Computed values

## Ti5Au (space group Cmmm)
PET-MAD-S 1.6 (machine-learned potential) results
volume: 17.0 Å³/atom

## Cs2Pb2I5Br (space group Amm2)
DFT-PBEsol results
volume: 45.4 Å³/atom

## Zr3W3Ge2Si (space group P-62m)
DFT-HSE06 results
volume: 17.0 Å³/atom

## TiIrAl3 (space group P3m1)
r²SCAN-L results
volume: 16.9 Å³/atom

## SbSeO (space group I4/mmm)
DFT-PBEsol results
volume: 18.8 Å³/atom

## TiWGe2Si2 (space group F222)
optPBE-vdW results
volume: 15.1 Å³/atom

## CaZn7O8 (space group P3m1), +1.5% biaxial strain in the (10-10) plane
rigid-ion Morse (force field) results
volume: 12.4 Å³/atom

## Ti3Mo2Si2C7 (space group R3m), -0.75% biaxial strain in the (0001) plane
DFT-PBEsol results
volume: 11.9 Å³/atom

## ordered Cs1.5Rb0.5Te (space group P-4m2), +0.75% biaxial strain in the (001) plane
r²SCAN+D3(BJ) results
volume: 57.2 Å³/atom

## YAgGe2S4 (space group P2/m)
DFT-PBEsol results
volume: 19.9 Å³/atom

## CaCuAl4Ge2 (space group R-3m)
r²SCAN+rVV10+SOC results
volume: 19.1 Å³/atom

## CdI2-type silicon disulfide, -0.5% uniaxial strain along [11-20]
vdW-DF3-opt2 results
volume: 18.1 Å³/atom
measured: unstrained SiS2 (I-42d): volume = 21.34 Å³/atom (diffraction)

## Ta2NiIrPt2Zn2 (space group C222)
CHGNet 0.3.0 (machine-learned potential) results
volume: 15.1 Å³/atom

## RbMg4Sb3 (space group R-3m)
DFT-r2SCAN results
volume: 31.5 Å³/atom

## Al5N2PAs2 (space group R3m)
N12 results
volume: 16.3 Å³/atom

## LaAu4 (space group I4/mmm)
PET-OMAD-S (machine-learned potential) results
volume: 21.2 Å³/atom

## V7Cr (space group I4/mmm), -1.5% biaxial strain in the (001) plane
r²SCAN-L results
volume: 12.9 Å³/atom

## rock-salt ScSe (space group Fm-3m)
DFT (LDA) results
volume: 19.1 Å³/atom
measured: volume = 20.09 Å³/atom (diffraction)

## ordered LiSe0.75S0.25 (space group P3m1)
MS2 results
volume: 18.4 Å³/atom

## NiAs-type ScTe (space group P63/mmc), +1.5% uniaxial strain along [11-20]
DFT-PBEsol results
volume: 24.7 Å³/atom

## MnCo4Ga3 (space group R-3m), -2.4% biaxial strain in the (0001) plane
SevenNet-0 (machine-learned potential) results
volume: 11.5 Å³/atom

## ScBiAl2O6 (space group R3)
DFT-PBEsol results
volume: 10.4 Å³/atom

## MnAlSi (space group P4/nmm)
DFT-HSE06 results
remark: doubtful
volume: 15.3 Å³/atom

## B6P (space group R-3m), at 15 GPa
DFT-PBEsol results
volume: 8.1 Å³/atom